Calculated properties

1. Y3O (space group R-3c): vdW-DF2 calculated band gap E_g 0.00 eV
2. Se2Br (space group C2/m): GW (G0W0@r²SCAN) calculated band gap E_g 1.15 eV
3. CaIr2In2 (space group #139), initial space group Fmmm, No. 69: LDA calculated band gap E_g 0.00 eV
4. TeO2 (space group #15): mBEEF calculated band gap E_g 3.03 eV [experimental value: TeO2 (α, P41212): optical gap = 3.75 eV]
5. ScAgLi2 (space group #225): r²SCAN calculated band gap E_g 0.00 eV
6. LiZrPtIn (space group #129): HSE06 calculated band gap E_g 0.00 eV
7. Zn3SiSe2F6 (space group #164): LDA calculated band gap E_g 2.72 eV
8. Co4Ni3Pd (space group P-6m2): LDA calculated band gap E_g 0.00 eV
9. N (space group #12): PBEsol+D3 calculated band gap E_g 7.19 eV [experimental value: N2 (Pa-3): optical gap = 8.5 eV (film, 6 K, VUV absorption)]
10. Zr4CrC2N3 (space group #107): HSEsol (remark: not the ground state) calculated band gap E_g 0.00 eV
11. Mg2ZnAl (space group #11), P21/m site ordering, fraction of unlike pairs = 0%: PBEsol calculated band gap E_g 0.00 eV
12. ordered Mg0.25Cd0.25Hg0.5Te (space group #121): r²SCAN calculated band gap E_g 0.69 eV
13. C8H7NO2 (space group #4): r²SCAN+D3(BJ) calculated band gap E_g 2.71 eV
14. Cu2PbSe2Te (space group #44), fixed Cu2GeSe2Te cell: HSE06 calculated band gap E_g 0.00 eV
15. GaSeS (space group P1): HSE06 calculated band gap E_g 1.86 eV
16. GaAl4N2P3 (space group #160), +1.6% equibiaxial strain in (10-10), other strain components zero: HSE06 calculated band gap E_g 0.19 eV
17. Y3TiAl2O9 (space group #164), fixed La3TiAl2O9 cell: r²SCAN calculated band gap E_g 0.00 eV
18. MgS (space group #186), input structure in space group P63mc: PBEsol calculated band gap E_g 3.32 eV
19. LaNbCo4 (space group #216): AM05 calculated band gap E_g 0.00 eV
20. paramelaconite (Cu4O3), -0.8% (110) biaxial strain: PBEsol+DMFT calculated band gap E_g 1.89 eV [experimental value: Cu4O3 (paramelaconite, I41/amd): optical gap = 1.75 eV (298 K, approximate, sputtered film, direct allowed transition assumed, Tauc plot)]
21. ordered Pb3Sn2Se2Te0.5S2.5 (space group #6): PBEsol calculated band gap E_g 0.00 eV
22. Sc3VRu4 (space group #166), -1.5% (0001) biaxial strain: r²SCAN calculated band gap E_g 0.00 eV
23. SrAgSn (space group #189): PBEsol calculated band gap E_g 0.00 eV
24. SbNi2GaO6 (space group #146): r²SCAN calculated band gap E_g 1.50 eV